DFT results

According to GGA-PBEsol, FrLaO2 (P63/mmc) has a volume of 21.2 Å³/atom.
At the GGA-PBEsol level, WTaC2 (P-3m1) shows a volume of 10.6 Å³/atom.
At the HSE06 hybrid DFT level, ZrAl3-type Pd3In shows a volume of 16.0 Å³/atom.
At the r2SCAN meta-GGA level, VMo2B2 (P4/mbm) shows a volume of 10.8 Å³/atom.
According to r2SCAN+rVV10, SnGeSc2S5 (R3m) has a volume of 23.2 Å³/atom.
At the HISS+SOC level, BaRu2GeP (I4mm) shows a volume of 20.1 Å³/atom.
According to GGA-PBEsol, Mg3SSe2 (Immm) (at 2.5 GPa) has a volume of 18.6 Å³/atom.
At the rigid-ion Morse (force field) level, B-type Sc2O3 (C2/m) shows a volume of 11.6 Å³/atom. Measurements on Sc2O3 (Ia-3) find a volume of 11.80 Å³/atom (diffraction).
According to optB88-vdW, ZrMoS4 (Pmmn) has a volume of 20.1 Å³/atom.
At the OFR2 level, IrCu3Ag2 (P-3m1) shows a volume of 13.7 Å³/atom.
At the r2SCAN+D3(BJ) level, Sr2LaNbO6 (C2/m) shows a volume of 15.0 Å³/atom.
According to r2SCAN+rVV10, NaIn2Br3 (Immm) has a volume of 31.8 Å³/atom.
At the rev-vdW-DF2 level, ZrSSe (P21/m) shows a volume of 24.1 Å³/atom.
According to GGA-PBEsol, Nb2Ti2CN (Pm) (remark: doubtful: it relaxed to a cell whose proportions differ from the given one's by over 8%) has a volume of 13.0 Å³/atom.
According to optB88-vdW, L12 Ni3Fe (Pm-3m) (+2.4% biaxial strain in the (001) plane) has a volume of 11.2 Å³/atom. Experiment gives unstrained Ni3Fe (Pm-3m) a volume of 11.14 Å³/atom (diffraction).
According to GGA-PBEsol, Cd3Hg2S5 (R3m) (uniaxially strained by -1% along [0001]) has a volume of 24.9 Å³/atom.